Calculated properties

compound; symmetry; case; functional; remark; result; measured
CuZr4S8; P3m1; (0001) surface; r2SCAN; -; E_surf 0.1 J m-2; -
MgSb2; I4122; temperature: 600, carriers: electrons, doping: 19; r2SCAN; -; longitudinal modulus used as AMSET input 52 GPa; -
dysprosium manganese phosphide Dy2Mn12P7; P-6; -; r2SCAN; 4f moments left out; "highest magnetic moment on any atom 3.73 μB; saturation magnetization 0.00 T; Fermi-level spin polarization magnitude 0.00 %; energy of the lowest non-ferromagnetic order relative to the ferromagnetic state -81 meV per magnetic atom"; -
Pd2SbPo; P-6m2; -; r2SCAN+rVV10; -; "Ep,mid/Ep,max of the three principal plasma energies 1; solar absorptance of a flat surface 27 %; visible light transmittance of a film 10 nm thick 29 %; −Re(ε)/Im(ε) at a wavelength of 633 nm 0.95; 633 nm reflectivity 72 %; reflectance contrast between polarisations at 633 nm 6 points"; -
Pd4Cu3Al2 intermetallic; I4/mmm; (112)-oriented surface; r2SCAN; -; E_surf 1.6 J m-2; -
Sr3Al2Si2; Immm; -; PBEsol; -; formation energy from the elements -0.4 eV/atom; -
chalcopyrite silver aluminium sulfide; I-42d; -; r2SCAN with independent particles and HSE06's gap, at long wavelengths; -; "zero-frequency birefringence at the independent-particle level 0.055; n(0) (IPA) 2.26"; refractive index 2.3 (chalcopyrite)
CaSc3AsSe3; Pm-3m; -; r2SCAN, from the optical spectrum; -; plasma frequency of the Drude term 4.25 eV; -
Ho2GeCl2; P-3m1; -; HSE06; 4f moments left out; net spin moment 0.0 μB per atom; -
CoIn3 intermetallic; P4_2/mnm; -; revTPSS; -; mean atomic volume 20 A^3/atom; volume 20.68 Å³/atom (diffraction)
clathrate-I Ba4Au3Si20; -; -; r2SCAN, quasi-harmonic to first order; -; "r2SCAN-calculated average linear thermal expansivity at T = 300 K 8.88 ppm/K; mean αL (r²SCAN, 300–1000 K) 9.8 ppm/K; r2SCAN-calculated mean Grüneisen constant at 300 K 1.29; (∂P/∂T)_V at 300 K (r2SCAN) 2.22 MPa/K"; -
InSb2Te4; R-3m; -; r2SCAN; -; "minimum directional plasma frequency 2.09 eV; free-carrier plasma frequency along the direction where it is highest 2.73 eV; plasma frequency ωp along a 2.73 eV; b-axis plasma energy ħω_p 2.73 eV; plasma frequency along the c axis 2.09 eV; square root of the Fermi-surface average of v_F² 4.28 10⁵ m/s"; -
Y3Rh4Hg intermetallic; R-3m; (10-11)-oriented surface; PBEsol; -; E_surf 1.6 J m-2; -
sodium bismuth telluride NaBiTe2; R-3m; -; HSE06; -; calculated smallest valence-to-conduction band separation at the same k-point 1.85 eV; -
magnesium zinc telluride MgZn4Te5; P3m1; -; r2SCAN+rVV10; -; bulk elastic modulus 49 GPa; -
cesium platinum sulfide CsPt2S3; R-3m; -; HSE06; -; "calculated smallest valence-to-conduction band separation at the same k-point 2.27 eV; density 6.55 g/cm³; E_compound − E_competing phases -46 meV atom⁻¹"; -